Simulation summary

DFT (PBEsol) predicts that TlGaPAs(112̄0) surface [P3m1] (4.1 Å thick film) has a surface energy γ of 0.34 J/m^2.
DFT-LDA gives In2O3 [Pbcn] (remark: doubtful: it includes the strain energy of another functional's geometry) a ΔE_f of -1.89 eV per atom. Measurements on In2O3 (Ia-3) find a formation enthalpy of -925.8 kJ/mol, or -1.919 eV/atom (298 K, Kubaschewski thermochemical tables).
DFT (PBEsol) predicts that Cd₄Te₃S [P4̄3m] has a V/N of 31.7 A^3/atom.
MACE-MPA-0 (machine-learned potential) predicts that the neutral point defect S_Mo in VMoSTe₃ [P3m1] (24-atom cell, chemical potentials of the pure elements) (remark: doubtful: it includes the strain energy of another functional's geometry) has a defect formation energy of 3.20 eV.
DFT (PBE) gives the neutral point defect Co_Be in B2 BeCo (supercell of 32 atoms) an average outward breathing displacement of the defect's nearest neighbours of 0.046 angstrom and a max. displacement of host atoms of 0.046 angstrom.
r2SCAN meta-GGA predicts that Hf₄ZrC₄N [Imm2] has a near-Fermi-level density of states (DOS, window half-width ≈ 0.4 eV) of 0.136 states/eV per atom and an enthalpy of mixing ΔH_mix from the Immm end members Hf₄ZrN₅ and Hf₄ZrC₅ of -53.27 meV atom⁻¹.
DFT (PBEsol) predicts that Ta2RuCo [P4/mmm] (remark: not the ground state) has a ΔE_f of -0.19 eV per atom.
PW91 gives the point defect S_Cl in Na₂HCl [R3̄m] (in-plane biaxial strain of -0.8%, (0001) orientation (pseudocubic {111}), 1-in-7 substitution) (remark: doubtful: it includes the strain energy of another functional's geometry) an energy of substitution of 3.34 eV.